{"compound": "Sn2Te3", "space_group": "R-3m, No. 166", "method": "HSE06+D3", "volume [Å³ per atom]": 29.4}
{"compound": "MnMgLi3N3", "space_group": "R-3, No. 148", "method": "r2SCAN", "volume [Å³ per atom]": 9.8}
{"compound": "Al2InP3", "space_group": "Cc, No. 9", "method": "r2SCAN+rVV10", "volume [Å³ per atom]": 21.9}
{"compound": "pyrochlore Ti2Lu2O7", "method": "r2SCAN+U", "volume [Å³ per atom]": 11.4}
{"compound": "x-Ca2SiO4", "method": "r2SCAN", "volume [Å³ per atom]": 14.2, "measured": "volume = 14.02 Å³/atom (298 K, diffraction)"}
{"compound": "B2C18O4F12", "space_group": "C2/c, No. 15", "method": "r2SCAN", "volume [Å³ per atom]": 13.4, "measured": "B2C18O4F12 (P21/c): volume = 11.63 Å³/atom (291 K, diffraction)"}
{"compound": "TaTi5C6", "space_group": "C2/m, No. 12", "method": "r2SCAN", "volume [Å³ per atom]": 10.3}
{"compound": "NaAlSe2", "space_group": "I4/mcm", "method": "r2SCAN+rVV10", "volume [Å³ per atom]": 22.5, "measured": "NaAlSe2 (C2/c): volume = 24.88 Å³/atom (diffraction)"}
{"compound": "spinel Rh2MnO4", "method": "r2SCAN+U+rVV10", "volume [Å³ per atom]": 11.4}
{"compound": "ZnBi8Ca8K7Cl48", "space_group": "P1, No. 1", "method": "HSEsol", "volume [Å³ per atom]": 31.6}
{"compound": "SrPdGa3", "space_group": "Cmcm", "method": "r2SCAN", "volume [Å³ per atom]": 20.1}
{"compound": "A15 OsNb3", "method": "r2SCAN", "volume [Å³ per atom]": 17.0, "measured": "volume = 16.93 Å³/atom (diffraction)"}
{"compound": "pyrochlore La2Ti2O7", "space_group": "Fd-3m", "method": "r2SCAN+rVV10", "volume [Å³ per atom]": 12.8, "measured": "La2Ti2O7 (P21): volume = 12.65 Å³/atom (diffraction)"}
{"compound": "NbTi2C2", "space_group": "C2/c, No. 15", "method": "r2SCAN", "volume [Å³ per atom]": 12.5}
{"compound": "Rb2SiAs2", "space_group": "Ibam, No. 72", "method": "r2SCAN", "volume [Å³ per atom]": 32.5}
{"compound": "spinel Al2HgS4", "method": "r2SCAN", "volume [Å³ per atom]": 19.6, "measured": "Al2HgS4 (I-4): volume = 22.07 Å³/atom (diffraction)"}
{"compound": "NbCu2NaS4", "space_group": "Ama2, No. 40", "method": "r2SCAN", "volume [Å³ per atom]": 23.9, "measured": "volume = 23.76 Å³/atom (293 K, diffraction)"}
{"compound": "Zn3Mo3N", "space_group": "Fd-3m, No. 227", "method": "PBEsol", "volume [Å³ per atom]": 12.5}
{"compound": "Nb24TmLa7O72", "space_group": "Cm, No. 8", "system": "ISPIN = 1", "method": "r2SCAN", "volume [Å³ per atom]": 14.0}
{"compound": "Ga6Cu6Y", "space_group": "Immm, No. 71", "method": "r2SCAN", "volume [Å³ per atom]": 14.3}
{"compound": "CoCu8Ba15O24", "space_group": "P1, No. 1", "method": "r2SCAN+U", "volume [Å³ per atom]": 16.9}
{"compound": "Hf7RhBaO16", "space_group": "P1, No. 1", "method": "r2SCAN0", "volume [Å³ per atom]": 12.6}
{"compound": "In3Bi2O8", "space_group": "Pm, No. 6", "method": "r2SCAN", "volume [Å³ per atom]": 14.7}
{"compound": "AlGeSe", "space_group": "R-3m", "method": "r2SCAN+rVV10", "volume [Å³ per atom]": 24.2}